* rhombohedral BeK4Te3O12 (R-3m): DFT (r2SCAN) enthalpy of formation -1.45 eV per atom
* NaInSe2 (R-3m): r2SCAN+rVV10 reaction energy for release of solid selenium 1.29 eV per Se atom, first-step mass loss due to Se release 13.4 %
* tetragonal trizinc diarsenide (Zn3As2) (I-42d): hybrid DFT (HSE06) net magnetic moment μ 0.00 μB per atom
* ErAuGe (P63mc): DFT-PBE ρ 11.64 g/cm³, formation energy with respect to competing phases -75 meV atom⁻¹, DOS at the Fermi level 0.14 per eV per atom
* Sc2ZnGa (P4/mmm): DFT (r2SCAN) net magnetic moment μ 0.00 μB per atom
* LuCrO3 (R-3): r2SCAN+U volume 11.6 Å^3/atom
* orthorhombic ThCaF6 (Cmmm), element: F, temperature: 800, vacancies: 2: PET-MAD, by classical dynamics log₁₀ of the fluorine self-diffusion coefficient (or its upper limit) from molecular dynamics with a universal machine-learning potential at 800 K with 2% of F sites vacant -5.91 cm²/s, log₁₀ of the MD-simulated 800 K F ionic conductivity σ (F vacancy fraction 2%, universal MLIP, may be an upper limit) -0.67 S/cm
* orthorhombic Na2Ca2C3O9 (Amm2): hybrid DFT (HSE06) computed direct band gap 6.57 eV, ρ 2.60 g/cm³, formation energy with respect to competing phases -5 meV atom⁻¹ [lab value: optical gap = 6.05 eV (powder, UV cutoff edge in diffuse reflectance), density = 2.61 g/cm³ (shortite, X-ray)]
* NaMn2CoPH5 (I4mm): r2SCAN+rVV10 ρ 3.93 g/cm³, formation energy with respect to competing phases 55 meV atom⁻¹, atomization energy per atom 3.08 eV per atom
* tetragonal Rh3VTi2As3 (I-4m2): DFT (r2SCAN) (remark: the magnetic order is undecided) maximum magnetic moment on an individual atom 1.27 Bohr magnetons, magnetisation μ0M 0.08 T, absolute spin polarisation at the Fermi level 100 %, ferromagnetic stabilization energy relative to the lowest competing magnetic order 0.7 meV per magnetic atom
* K2Be5H12 (P1), no spin: DFT (r2SCAN) enthalpy of formation -0.20 eV per atom
* orthorhombic BiGaMgTe (Pmm2): r2SCAN+rVV10 computed direct band gap 0.12 eV
* HgWSe2 (P-6m2): r2SCAN+rVV10 volume 22.5 Å^3/atom
* orthorhombic Cd2PdLa (Cmcm): DFT-PBE enthalpy of formation -0.59 eV per atom
* monoclinic ReMgLi4O6 (C2): DFT (r2SCAN) maximum magnetic moment on an individual atom 0.42 Bohr magnetons, magnetisation μ0M 0.00 T, ferromagnetic stabilization energy relative to the lowest competing magnetic order -4 meV per magnetic atom
* trigonal Hf3Te4S (P-3m1): r2SCAN+rVV10 volume 26.8 Å^3/atom